We ran HSE06+D3 on titanium dichloride in Fmm2 and found that its calculated direct gap Eg,dir is 1.632 eV.
We ran HSE06+D3 on C15H10O2 in P-1 (P = 1.5 GPa) and found that its calculated direct gap Eg,dir is 2.413 eV.
We ran LDA on cesium hexafluoroiodate(V) in R-3m and found that its calculated direct gap Eg,dir is 3.870 eV.
When ordered Ba0.25Ca0.75S in P4/mmm is calculated with RS-DDH, the calculated direct gap Eg,dir is 3.470 eV.
We ran HLE16 on SrPbSnO4 (strontium lead tin oxide) in Cmcm (constrained to the SrCaSnO4 lattice) and found that its calculated direct gap Eg,dir is 3.408 eV.
When C13H6S12 in P-1 is calculated with rVV10, the calculated direct gap Eg,dir is 1.072 eV.
We ran r2SCAN on MoGe2 in P6222 (remark: doubtful: the gap is so narrow that the bands may be crossed or inverted) and found that its calculated direct gap Eg,dir is 0.394 eV.
We ran HSE06 on Rb3TaSeTe3 in R3m and found that its calculated direct gap Eg,dir is 2.227 eV and its directional harmonic mean hole mass ⟨1/mh*⟩⁻¹ is 0.894 mₑ.
We ran HSE06+D3 on Al2TeSe in P-6m2 and found that its calculated direct gap Eg,dir is 2.119 eV.
We ran mBJ on CdGa4Se7 (cadmium gallium selenide) in C2/c and found that its calculated direct gap Eg,dir is 1.065 eV.
We ran HSE06+D3(BJ) on C6H9GaF3NO in P21/c and found that its calculated direct gap Eg,dir is 4.871 eV.
When AgAs2CuGa4Te4 in C222 (P = 2 GPa) is calculated with HSEsol, the calculated direct gap Eg,dir is 0.797 eV.
When C6Cl2N2S4 in P21/c (P = 2 GPa) is calculated with HSE06+D3(BJ), the calculated direct gap Eg,dir is 1.332 eV.
We ran HSE06 on Ga4Al3As7 in R3 and found that its calculated direct gap Eg,dir is 2.002 eV.
In experiments on unstrained Sr2Nb2O7 (layered perovskite, Cmc21), the band gap is 3.9 eV. We ran HSE06 on layered perovskite strontium pyroniobate in Cmc21 (-3% [100] uniaxial strain) and found that its calculated direct gap Eg,dir is 4.774 eV.
When CdAl2Te4 (cadmium aluminum telluride) in P-42m is calculated with SCAN0, the calculated direct gap Eg,dir is 3.141 eV.
When Cs2SrBe2F8 (cesium strontium beryllium fluoride) in R-3m is calculated with HSE06, the calculated direct gap Eg,dir is 9.099 eV.
In experiments on unstrained GeSe (Pnma), the smallest direct gap is 1.15 eV (single crystal, room-temperature absorption). When orthorhombic germanium selenide ((001)-plane biaxial strain: +3%) is calculated with PBEsol0, the calculated direct gap Eg,dir is 2.143 eV.
When W2MoSe6 (tungsten molybdenum selenide) in P-6m2 ((0001) in-plane biaxial strain of +1.5%, no out-of-plane cell relaxation) is calculated with GW (G0W0 from HSE06), the calculated direct gap Eg,dir is 1.937 eV.
We ran HSE06+D3 on Pt2S3Se3Ti in P3m1 (constrained to the ZrPt2S3Se3 lattice) and found that its calculated direct gap Eg,dir is 0.866 eV.
As measured, In0.4Ga0.6P (alloy, F-43m) has a band gap of 1.85 eV (approximate, 30-35 nm film made by In ion implantation into GaP(111) and annealing). We ran r2SCAN+D4 on ordered In0.4Ga0.6P in Imm2 ((100)-plane biaxial strain: +0.8%) and found that its calculated direct gap Eg,dir is 1.470 eV.
When O6PdSb2Sr in R3 is calculated with HSE06, the calculated direct gap Eg,dir is 1.756 eV and the directional harmonic mean hole mass ⟨1/mh*⟩⁻¹ is 4.413 mₑ.
When CdHg2Zn2Se5 in R3m is calculated with r2SCAN, the calculated direct gap Eg,dir is 0.195 eV.
When La2YIn3S6 (lanthanum yttrium indium sulfide) in C2/m ((010) in-plane biaxial strain of +2.25%, no out-of-plane cell relaxation) is calculated with HSE06, the calculated direct gap Eg,dir is 2.361 eV, the directional harmonic mean hole mass ⟨1/mh*⟩⁻¹ is 0.359 mₑ, the energy relative to the unstrained structure is 7.881 meV/atom and the average in-plane stress (tensile positive) is 2.027 GPa.
We ran HSE06 on GaPSiSr2 in P21/m and found that its calculated direct gap Eg,dir is 1.043 eV.
We ran HSEsol on Mg2LaZnAs3 (magnesium lanthanum zinc arsenide) in P63/mmc (constrained to the Mg2LaZnP3 lattice) and found that its calculated direct gap Eg,dir is 1.774 eV.
When thallium pentasulfide in C2/m (constrained to the Tl2Se5 lattice) is calculated with r2SCAN, the calculated direct gap Eg,dir is 1.080 eV.
We ran HSE06 on CaLu2ZrO6 (calcium lutetium zirconium oxide) in R3 and found that its calculated direct gap Eg,dir is 6.284 eV.
We ran HSE06 on As5B2In3 in Imm2 ((100)-plane biaxial strain: -1.5%) and found that its calculated direct gap Eg,dir is 0.729 eV.
We ran DSH on SbInO3 in Pnma (+3.6% shear strain between [010] and [001]) and found that its calculated direct gap Eg,dir is 3.530 eV.
We ran r2SCAN on triclinic CaGe2O5 (P = 3 GPa) and found that its calculated direct gap Eg,dir is 3.559 eV.
When ordered Cd0.5Hg0.5S in R3m ((10-10)-plane biaxial strain: +1.5%) is calculated with TPSS, the calculated direct gap Eg,dir is 0.216 eV.